Calculated properties

Within PBEsol+D3(BJ), hexagonal YTeF [P6₃mc] (constrained to the YSeF lattice) (remark: without LO-TO splitting) is found to have a top zone-centre optical mode of 319 1/cm.

Ag4SrSb2 [R-3m] was studied in GGA-PBEsol (remark: without LO-TO splitting), where its top zone-centre optical mode equals 151 1/cm.

Within rVV10, monoclinic V₂CP₂ [C2/m] (remark: without LO-TO splitting) is found to have a top zone-centre optical mode of 610 1/cm.

cubic InAs [Pa3̄] was studied in WC (remark: without LO-TO splitting), where its top zone-centre optical mode equals 217 1/cm. Experimentally, InAs (zinc blende, F-43m) has a highest zone-centre phonon of 218.7 cm⁻¹ (300 K, micro-Raman backscattering).

Within GGA-PBEsol, rhombohedral Cu₅Sn [R32] (remark: without LO-TO splitting) is found to have a top zone-centre optical mode of 238 1/cm.

Within GGA-PBEsol, LiYS2 [R3m] (remark: without LO-TO splitting) is found to have a top zone-centre optical mode of 323 1/cm.

tetragonal Al₃P₂N [P4̄m2] was studied in r²SCAN (remark: without LO-TO splitting), where its top zone-centre optical mode equals 593 1/cm.

Within PET-MAD-S 1.6 (machine-learned potential), BiTeF [P63mc] (+2% biaxial strain in the (0001) plane, other dimensions held) (remark: without LO-TO splitting) is found to have a top zone-centre optical mode of 203 1/cm.

Within GGA-PBEsol, Zr3Ag2AuAl3 [P-62m] (remark: without LO-TO splitting) is found to have a top zone-centre optical mode of 280 1/cm.

Within r²SCAN, orthorhombic CuScO₂ [Pna2₁] (constrained to the CuGaO₂ lattice) (remark: without LO-TO splitting) is found to have a top zone-centre optical mode of 640 1/cm.

Within GGA-PBEsol, rhombohedral CaRuCu₂ [R3m] (remark: without LO-TO splitting) is found to have a top zone-centre optical mode of 263 1/cm.

Within HSE, Mg2Ir3Sb [P-3m1] (remark: without LO-TO splitting) is found to have a top zone-centre optical mode of 333 1/cm.

trigonal AgAlS₂ [P3m1] was studied in LDA (remark: without LO-TO splitting), where its top zone-centre optical mode equals 453 1/cm.

Within PET-OMat-S+D3(BJ) (machine-learned potential), wurtzite ZnS (+2.25% [11̄00]/[0001] shear strain) (remark: without LO-TO splitting) is found to have a top zone-centre optical mode of 340 1/cm. Measurements on unstrained ZnS (F-43m) find a highest zone-centre phonon of 276.9 cm⁻¹ (inelastic neutron scattering at room temperature).

Within GGA-PBEsol, tetragonal TiMo₅Si₄ [P4/mmm] (remark: without LO-TO splitting) is found to have a top zone-centre optical mode of 342 1/cm.

Within r2SCAN+rVV10, monoclinic PdSeO₃ [P2₁/m] (biaxially strained by -2.4% in the (001) plane, cell otherwise fixed) (remark: without LO-TO splitting) is found to have a top zone-centre optical mode of 774 1/cm.

orthorhombic Co₃Al₂B₂ [Cmmm] was studied in PET-OMat-S (machine-learned potential) (remark: without LO-TO splitting), where its top zone-centre optical mode equals 857 1/cm.

α-N [Pa-3] (at 1 GPa) was studied in rVV10 (remark: without LO-TO splitting), where its top zone-centre optical mode equals 2325 1/cm. In experiments on N2 (Pa-3) at ambient pressure, the highest zone-centre phonon is 2328 cm⁻¹ (Raman).

rhombohedral In₂Sb₂S₃Se₃ [R3m] (biaxially strained by +2% in the (0001) plane, cell otherwise fixed) was studied in r2SCAN+D3(BJ) (remark: without LO-TO splitting), where its top zone-centre optical mode equals 262 1/cm.

Within PET-OMAD-S (machine-learned potential), cubic Lu₃TlC [Pm3̄m] (remark: without LO-TO splitting) is found to have a top zone-centre optical mode of 389 1/cm.

Within r2SCAN+D3(BJ), tetragonal BeZn₄STe₄ [I4̄] (remark: without LO-TO splitting) is found to have a top zone-centre optical mode of 452 1/cm.

orthorhombic Mg₂PN₃ [Cmc2₁] was studied in GGA-PBEsol (remark: without LO-TO splitting), where its top zone-centre optical mode equals 985 1/cm.

Within PET-MAD-S 1.6+D3(BJ) (machine-learned potential), tetragonal ZnTe [P4₂/mnm] (remark: without LO-TO splitting) is found to have a top zone-centre optical mode of 204 1/cm. Measurements on ZnTe (zinc blende, F-43m) find a highest zone-centre phonon of 177 cm⁻¹ (single crystal, 300 K, off-resonance Raman).

Within HSE06+D3, orthorhombic SiSSe [Ima2] (at 6 gigapascals) (remark: without LO-TO splitting) is found to have a top zone-centre optical mode of 618 1/cm.